- CaCo2As2, (101) film, about 7 Å thick (on the ordered crystal's own axes), with P for the outermost As: DFT-PBEsol density of electronic states g(E) within roughly 0.2 eV on either side of the Fermi level 0.578 states/eV per atom
- Janus PtSSe: MACE-MPA-0 (machine-learned potential) (remark: doubtful: it includes the strain energy of another functional's geometry) ΔEf -0.3 eV atom⁻¹
- Ru3Co2NiAl6 (P-3m1): DFT-PBEsol density of electronic states g(E) within roughly 0.4 eV on either side of the Fermi level 0.340 states/eV per atom
- WTiO4 (Cmmm), (010) surface, 3.5 Å film: DFT-PBE work function 4.6 eV
- CdHgZn2Cl8, nanosheet: WC EA 4.9 eV
- (11-20)-oriented NaNCO surface (R3m), film thickness 5.2 Å: DFT (LDA) EA 1.8 eV
- Li4NCl (R-3m): HSE06@PBE calculated band-gap energy 2.9 eV
- KLi4TaO5 (P-1): DFT-PBEsol (remark: doubtful) average electron effective mass 3.84 m_e
- LiInW2O6 (Fm-3m): DFT-PBEsol shear sound speed (polycrystalline) 3.430 km s⁻¹, Debye temperature ΘD from the average sound velocity 499.3 K
- (110)-oriented rock-salt ScS surface (Fm-3m), film thickness 7.3 Å: DFT-r2SCAN work function 3.0 eV
- Hg3ZnSe2Te2 (Cm): DFT-PBEsol lattice parameter a 14.60 Å, unit-cell edge length b 4.373 Å, lattice constant c 7.591 Å, volumetric mass density 7.521 g cm⁻³, mean distance to the closest neighbouring atom 2.610 Å, cell angle beta (conventional cell) 100.2 °
- TiW2 (Fmmm): DFT-PBEsol density of electronic states g(E) within roughly 0.2 eV on either side of the Fermi level 1.015 states/eV per atom, mean Fermi speed 4.475 10⁵ m/s
- InAl4GaAs6 (P3m1): GFN1-xTB (tight binding) highest Gamma-point phonon wavenumber of the calculated cell 369.5 1/cm, ΔE_mix vs. P3m1 InGa5As6 and P3m1 InAl5As6 -22.47 meV/atom
- (11-20)-oriented Hg surface (P63/mmc), film thickness 16.2 Å: r²SCAN+D3(BJ)-ATM work function 4.6 eV; vs measured: Hg (solid): work function 4.49 eV (bulk, stated for liquid or solid)
- SnGeSe2 (P21/m), nanosheet, number of layers: 4: HSE06@PBE EA 3.9 eV
- Co (Fm-3m): DFT-r2SCAN density of electronic states g(E) within roughly 0.2 eV on either side of the Fermi level 0.661 states/eV per atom, mean Fermi speed 5.395 10⁵ m/s, spin polarization near EF -61.03 %, largest single-site spin moment (m_max) 1.943 Bohr magnetons; vs measured: Co (cubic close-packed (fcc), nanocrystalline, Fm-3m): ordered moment 1.8 μB (film, 21.6 nm, for Co, 300 K, SQUID magnetometry)
- TaSiC2 (P3m1): rSCAN density of electronic states g(E) within roughly 0.4 eV on either side of the Fermi level 0.223 states/eV per atom
- SnGeS2 (Cm), (010) surface, 3.9 Å film: DFT (LDA) EA 4.0 eV
- TiNbRu4Al2 (R-3m), neutral Nb on the Al site, 32-atom cell, chemical potentials of the pure elements: r²SCAN+SOC (remark: doubtful: it includes the strain energy of another functional's geometry) E_form 0.6 eV
- (111)-oriented fluorite-type NiSi2 surface, film thickness 9.4 Å: DFT-PBE mean distance to the closest neighbouring atom 2.330 Å, height difference between the highest and lowest nuclei in the film 7.617 Å, closest atom–atom distance 2.320 Å
- chalcopyrite AgGaS2 (I-42d), (110) surface, 18.0 Å film: DFT-PBEsol ionisation energy 5.9 eV
- (110)-oriented AgCuZn2 surface (P4/mmm), film thickness 6.4 Å: DFT-PBE mean distance to the closest neighbouring atom 2.603 Å, height difference between the highest and lowest nuclei in the film 4.384 Å, closest atom–atom distance 2.517 Å
- 2H-SiC, P incorporated on the C sublattice, 1 in every 18 substituted: DFT-PBEsol substitution energy 2.8 eV
- CdHg3Te4 (P-43m): PET-MAD-S 1.6 (machine-learned potential) cell volume per atom 35 Å^3/atom